compound, symmetry, system, theory, remark, result, experimental value
GeSi2O6, C2, +1% uniaxial strain along [001], PET-OMat-S (machine-learned potential), -, cell volume per atom 13.7 Å3/atom, -
ZrI2, -, sheet, DFT-LDA, -, formation energy from the elements -1.30 eV per atom, -
monoclinic Ga₄Te₂SeS, Cm, -, PET-OMAD-S+D3(BJ) (machine-learned potential), -, G_Hill 21.52 GPa; Young's modulus (Voigt–Reuss–Hill average) 53.81 GPa; ν_H 0.251; polycrystalline longitudinal sound velocity 3.459 km s⁻¹; transverse wave speed c_T in a polycrystalline solid 1.996 km s⁻¹; elastic-constant Debye temperature T_D 226.2 K, -
Ga2AlAs3, P3m1, -, HSEsol, -, calculated band gap 1.29 eV, -
Al2NP, P-6m2, -, DFT (PBE), -, electron band mass 0.13 mₑ, -
NaCl-type strontium monoxide, -, external pressure of 6 GPa, DFT (PBEsol), -, cell volume per atom 16.0 Å3/atom, SrO (Fm-3m) at ambient pressure: volume = 17.18 Å³/atom (diffraction)
ScTaO4, P21, +1% uniaxial strain along [100], DFT (PBE), doubtful, directionally averaged hole effective mass (harmonic mean) 3.040 mₑ, -
layered α-lithium aluminium oxide, -, uniaxial [0001] strain of +1%, DFT (PBEsol), -, minimum optical phonon frequency ω_min at the Γ point (imaginary modes negative) 244.7 1/cm, -